DFT results

- calcite-type SrCO3, Sr-site Cd (Cd_Sr), 1-in-8 replacement: PBEsol+D3(BJ) (remark: doubtful: it includes the strain energy of another functional's geometry) substitution energy 4.95 eV
- rhombohedral Cu3VSe3S (#160): DFT-LDA (remark: doubtful: it includes the strain energy of another functional's geometry) formation energy from the elements -0.51 eV atom⁻¹
- orthorhombic ordered W0.5Mo0.5Si2 (#65), neutral W-on-Mo antisite (W_Mo), supercell of 36 atoms: AM05 density of states within about 0.4 eV of the Fermi energy 0.122 states/eV per atom
- monoclinic LaTaO4 (#13), (010) surface plane, 5.7 Å thick layer: PBE0@PBE calculated smallest valence-to-conduction band gap at the same k-point 7.083 eV
- Hf2InC MAX phase (P63/mmc): DFT (PBE) density of states within about 0.4 eV of the Fermi energy 0.275 states/eV per atom
- PdNiSi4 (R-3m), (11-20) surface, 3.9 Å film: MACE-MPA-0 (machine-learned potential) specific surface energy 1.09 J/m^2
- B2 ScAl (Pm-3m): RPBE density of states within about 0.2 eV of the Fermi energy 0.391 states/eV per atom, Fermi velocity averaged over the Fermi surface 4.600 10⁵ m/s
- IrO2 (P42/mnm), (001) surface, 8.0 Å film: DFT (PBE) specific surface energy 2.45 J/m^2
- GaAl3O6 (R3), Ge substituting for Al (site 2 of 3), 1 in 12: HSE06 hybrid DFT calculated maximum gap around the Fermi energy 3.725 eV, calculated E_LUMO − E_HOMO 1.172 eV, net spin magnetization integrated over the cell 0.988 μB, highest spin moment of any atom 0.363 μB [lab value: GaAl3O6 (alloy, R-3c): band gap = 7.88 eV (film, XPS energy-loss onset)]
- Mg5ZnO6 (Cmmm), neutral O vacancy (site 3 of 4), 24-atom cell: HSEsol calculated maximum gap around the Fermi energy 2.536 eV, calculated E_LUMO − E_HOMO 2.536 eV
- rhombohedral AgBiAsI (#160), (11-20) surface plane, 6.2 Å thick layer: HSE06+D3(BJ) (remark: doubtful: the cells may differ in a second way, such as a distortion that only some of them made, so their differences needn't come from the stated change) calculated bandgap energy 0.00 eV
- hexagonal MoSiC2 (#186), neutral C-on-Si antisite (C_Si), 32-atom supercell, referenced to the pure elements: DFT (PBEsol) (remark: doubtful: it includes the strain energy of another functional's geometry) formation energy 3.78 eV
- t-ZrO2, Zr-site La (La_Zr), 1-in-8 replacement: AM05 substitution energy 2.77 eV
- 1T-TaS2, 2D sheet, 4 ML: r2SCAN meta-GGA density of states within about 0.2 eV of the Fermi energy 0.464 states/eV per atom
- InBNSb (P3m1), Sn substituting for Sb, under -1.2% of biaxial strain in the (0001) plane (on the ordered crystal's own axes), 1 in 9: r2SCAN meta-GGA density of states within about 0.4 eV of the Fermi energy 0.129 states/eV per atom
- monoclinic YSc5N6 (#12), (100) surface plane, 13.8 Å thick layer: r2SCAN meta-GGA electron affinity 3.58 eV
- tetragonal IrCuAl4 (#97), Ir-site Ni (Ni_Ir), 1-in-4 replacement: DFT (PBEsol) unit-cell edge length a 6.013 Å, c lattice constant 4.921 Å, mean dopant-site bond length (CN = 10) 2.503 Å, volume change per atom -1.653 %
- hexagonal MoCrC2 (#194), neutral Mo-on-Cr antisite (Mo_Cr), supercell of 32 atoms: DFT (PBEsol) density of states within about 0.4 eV of the Fermi energy 0.370 states/eV per atom
- Li2Co3NbO8 (P63mc), neutral Li vacancy (site 1 of 2), 28-atom cell: DFT (PBE) (remark: doubtful) net spin magnetization integrated over the cell 0.490 μB, highest spin moment of any atom 0.140 μB
- monoclinic Fe3Co3Pd2PtNi3 (#6): DFT (PBEsol) calculated bandgap energy 0.00 eV
- Ge9Si (Cm), neutral Ge vacancy (site 6 of 9), 30-atom cell: r2SCAN meta-GGA average outward displacement of the defect's nearest neighbors -0.286 Å, largest displacement magnitude among host-lattice atoms 0.341 Å
- V2CoNiSi2 (P-4m2), Cr substituting for V, 1 in 8: DFT (PBE) density of states within about 0.4 eV of the Fermi energy 0.638 states/eV per atom, spin polarization near the Fermi level 50.48 %, net spin magnetization integrated over the cell 4.704 μB, highest spin moment of any atom 2.683 μB
- ScCd3 (P63/mmc), neutral Cd vacancy, 24-atom cell, Cd-rich: r2SCAN meta-GGA formation energy 1.22 eV
- ZrTiTe4 (P2/m): DFT (PBE) density of states within about 0.4 eV of the Fermi energy 0.430 states/eV per atom
- ZrS2, S-site As (As_S) in a sheet, +1% in-plane biaxial strain, 7.14% As doping: DFT (PBE) E_vac − EF 6.21 eV
- CdGeO3 (R-3c), (11-20) surface, 7.9 Å film: PET-OMAD-S (machine-learned potential) specific surface energy 0.89 J/m^2
- monoclinic HfTeS2 (#11): DFT-LDA density of states within about 0.2 eV of the Fermi energy 0.082 states/eV per atom
- hexagonal HfS2 (#194), 2D sheet, 1 layer thick: DFT-LDA cleaving energy 0.19 J/m^2
- ZrN, (10-10) film, about 8 Å thick: DFT-LDA density of states within about 0.2 eV of the Fermi energy 0.387 states/eV per atom
- trigonal TiCoNiSi6 (#156), Si-site Ga (Ga_Si) (next to 3 Co, 1 Ni and 6 Si), Ga doping level: 4.17%: DFT (PBE) unit-cell edge length a 3.697 Å, c lattice constant 10.91 Å, mean dopant-site bond length (CN = 10) 2.576 Å, volume change per atom 0.752 %
- Cd2TeS (P4/mmm): r²SCAN+D4 (remark: doubtful: it includes the strain energy of another functional's geometry) ΔE_mix vs. Fm-3m CdTe and Fm-3m CdS 99.50 meV per atom
- InGaTe2 (R-3m), neutral Ga interstitial, 28-atom cell, from the pure elements: DFT (PBEsol) formation energy 1.19 eV